Crystal, Symmetry, Theory, Average volume per atom [A^3/atom], lab value
Li2AgPb, Fm-3m, r2SCAN, 18, Li2AgPb (F-43m): volume = 18.61 Å³/atom (diffraction)
CdMoTeO₆, P-42₁m, r2SCAN+D4, 14, "volume = 14.07 Å³/atom (293 K, diffraction)"
NaPaPt4, F-43m, r2SCAN, 18, -
Ba₃SbBr₃, Pm-3m, r2SCAN+rVV10, 44, -
Pt2AuH, P3m1, r2SCAN, 13, -
Lu₂Pd₆BH, Fm-3m, r2SCAN, 15, -
Li2OsSi, R-3m, r2SCAN, 14, -
ordered Hg₀.₅Zn₀.₅As₂, F222, r2SCAN+rVV10, 23, -